First-principles data

With MACE-MPA-0 (machine-learned potential), we obtain for AlCu (R-3m) ((0001) in-plane biaxial strain of -2%) a mean atomic volume of 13.3 Å^3/atom. Measurements on unstrained AlCu (C2/m) find a volume of 14.03 Å³/atom (diffraction).
With SevenNet-l3i5 (machine-learned potential), we obtain for Ti2WVO8 (Cmmm) (remark: not the ground state) a mean atomic volume of 11.1 Å^3/atom.
Calculations on GeSi₅ (C2/m) (-2% strain applied along the [010] axis) with GFN1-xTB (tight binding) yield a mean atomic volume of 22.1 Å^3/atom.
With LDA, we obtain for As₄Li₄NiPd (C2/m) ((001) in-plane biaxial strain of -0.5%) a mean atomic volume of 16.4 Å^3/atom.
With LDA, we obtain for AlLaNbO₆Pb (F-43m) a mean atomic volume of 11.6 Å^3/atom.
Calculations on CoFe (P-6m2) with EAM (force field) yield a mean atomic volume of 11.3 Å^3/atom. In the lab, CoFe (Pm-3m) shows a volume of 11.66 Å³/atom (diffraction).
Calculations on Al₂Ga₂NP₃ (R3m) (under 1.5 GPa) with GFN1-xTB (tight binding) yield a mean atomic volume of 19.4 Å^3/atom.
With PET-MAD-S 1.6 (machine-learned potential), we obtain for LiZnBiS4 (I-4) (at 0.5 GPa) a mean atomic volume of 24.1 Å^3/atom.
Calculations on Cd₅Mg₂S₇ (R3m) with PET-OMat-S (machine-learned potential) yield a mean atomic volume of 25.3 Å^3/atom.
Calculations on Cd₂NiO₈Ta₂ (C2/c) with PBE+U yield a mean atomic volume of 12.6 Å^3/atom.
With GGA-PBE, we obtain for α-FeO₄S (Cmcm) (FM state) a mean atomic volume of 12.1 Å^3/atom. Experiment gives FeO4S (Pnma) a volume of 11.81 Å³/atom (293 K, diffraction).
With GGA-PBE, we obtain for GeO₈Si₂Sn (P1) ((001) in-plane biaxial strain of +1.5%) a mean atomic volume of 17.7 Å^3/atom.